Mn2SSe in P4mm | LDA | magnetic moment 0.61 μB/atom
Fe4Co3Pt in Cmmm, +1% strain applied along the [010] axis | PBEsol | magnetic moment 2.03 μB/atom
ScBi2FeO6 in R3 | PBEsol+U | magnetic moment 0.50 μB/atom
MoVTe4 in P-6m2, +0.75% biaxial strain in the (0001) plane | r2SCAN | magnetic moment 0.17 μB/atom
TiCo2Ta in P4/mmm | rSCAN | magnetic moment 0.01 μB/atom
NaLiMn2S4 in Pmm2, -0.5% biaxial strain in the (001) plane | PBE (remark: not the ground state) | magnetic moment 0.98 μB/atom
CoNiGeSi in Pmm2, -2.25% uniaxial strain along [100] | PBE | magnetic moment 0.11 μB/atom
Ge2MoCrTe6, free-standing 2D crystal, in-plane ε_xx = ε_yy = +2% | HSE06 | magnetic moment 0.60 μB/atom
Co2RuO4 in Imma, +2% strain applied along the [010] axis | HSEsol | magnetic moment 0.39 μB/atom
TlNb2VO8 in C2/c | PBE+U | magnetic moment 0.00 μB/atom
NbMnSi in P-62m | PBEsol | magnetic moment 0.21 μB/atom
C14 HfFe2 in P6_3/mmc | RPBE | magnetic moment 1.07 μB/atom [measured: HfFe2 (Fd-3m): saturation moment per atom = 1.12 μB (4.2 K, saturation magnetization)]
Mn2SeTe in P-6m2 | LDA (VWN) | magnetic moment 0.00 μB/atom
Na6FeO4 in P6_3mc | r2SCAN | magnetic moment 0.00 μB/atom
Mo2V2S7Se in Pm, -1% strain applied along the [001] axis | LDA | magnetic moment 0.00 μB/atom
Co3Cu2 in P3m1, ε_biax = -2% in the (0001) plane | PBEsol | magnetic moment 0.94 μB/atom